We ran r2SCAN meta-GGA on YCm5N6 in C2/m and found that its volume is 15.8 Å³/atom.
We ran r2SCAN+rVV10 on LiGa(BO3)(OH)·H2O in Cc and found that its volume is 10.6 Å³/atom.
When Cl6SrZr in R-3 is calculated with r2SCAN+rVV10, the volume is 28.0 Å³/atom.
When Co2Si7Y3 in Amm2 is calculated with r2SCAN meta-GGA, the volume is 16.6 Å³/atom.
When BiCr2CsO8 in C2/m is calculated with r2SCAN meta-GGA, the volume is 19.2 Å³/atom.
We ran r2SCAN+rVV10 on H8MnN4S4Sb2 in C2/c and found that its volume is 13.1 Å³/atom. When H8MnN4S4Sb2 (C2/c) is measured, the volume is 13.35 Å³/atom (293 K, diffraction).
When NiPY2 in Amm2 is calculated with r2SCAN meta-GGA, the volume is 20.3 Å³/atom.
When germanium selenide in I4/m is calculated with r2SCAN+rVV10, the volume is 25.4 Å³/atom. When GeSe (Pnma) is measured, the volume is 22.91 Å³/atom (diffraction).
We ran r2SCAN+rVV10 on Cl3FU in C2/m and found that its volume is 23.3 Å³/atom.
When Au2Br6Tc in C2/c is calculated with r2SCAN+rVV10, the volume is 28.9 Å³/atom.
We ran r2SCAN meta-GGA on AgAs4La2Ni3 in P-4m2 and found that its volume is 18.1 Å³/atom.
We ran r2SCAN meta-GGA on Al2CrRu3 in Cmmm and found that its volume is 13.1 Å³/atom.
We ran r2SCAN meta-GGA on SrAu5Zn2 in Immm and found that its volume is 20.1 Å³/atom.
We ran r2SCAN meta-GGA on B4Ru4Y in I4_1/acd and found that its volume is 11.6 Å³/atom. As measured, B4Ru4Y (I41/acd) has a volume of 11.56 Å³/atom (diffraction).
We ran r2SCAN meta-GGA on CaCuSb in P6_3/mmc and found that its volume is 23.4 Å³/atom. Experimentally, it has a volume of 23.29 Å³/atom (diffraction).
We ran r2SCAN meta-GGA on Lu3Ru2Cu in P4/mmm and found that its volume is 18.5 Å³/atom.
When CrGaMgO4 in P4_122 is calculated with r2SCAN+U, the volume is 10.1 Å³/atom.
We ran r2SCAN meta-GGA on In3Sc3Zn in C2/m and found that its volume is 22.4 Å³/atom.
When C9H11ClCuN6 in Pmn2_1 is calculated with r2SCAN+rVV10, the volume is 10.3 Å³/atom.
When CaNbNi10 in Pmmm is calculated with r2SCAN meta-GGA, the volume is 12.7 Å³/atom.
We ran r2SCAN+rVV10 on Bi2MgTe4 in R-3m and found that its volume is 32.6 Å³/atom.
When La2WO6 in P212121 is calculated with r2SCAN meta-GGA, the volume is 14.9 Å³/atom. Measurements on La2WO6 (Pmn21) find a volume of 15.04 Å³/atom (298 K, diffraction).
We ran r2SCAN+rVV10 on KScCl4 in Pbcn and found that its volume is 29.7 Å³/atom.
When Nb4Ta3V in P4/mmm is calculated with r2SCAN meta-GGA, the volume is 17.6 Å³/atom.
We ran r2SCAN meta-GGA on MgSc3Zr4 in P-1 and found that its volume is 23.8 Å³/atom.
When Mg4Pd2In in P63/mmc is calculated with r2SCAN meta-GGA, the volume is 18.9 Å³/atom.
We ran r2SCAN meta-GGA on InNb in P2_1/m and found that its volume is 19.6 Å³/atom.
We ran r2SCAN+U on CaFe2(PO4)2(OH) in Pbam and found that its volume is 11.1 Å³/atom. When it is measured, the volume is 10.98 Å³/atom (diffraction).
We ran r2SCAN+rVV10 on BaCl8Gd2 in C2/m and found that its volume is 24.8 Å³/atom.
When Al2La3Zn9 in Immm is calculated with r2SCAN meta-GGA, the volume is 19.5 Å³/atom.
When CuMg3Cl8 in C2/m is calculated with r2SCAN+rVV10, the volume is 21.7 Å³/atom.
When AgCaSi in Imm2 is calculated with r2SCAN meta-GGA, the volume is 20.5 Å³/atom.